- EuCoGe3 in No. 107: r2SCAN meta-GGA bulk modulus B0 95 GPa; vs measured: bulk modulus 75.6 GPa (BaNiSn3-type tetragonal, 300 K, synchrotron powder XRD)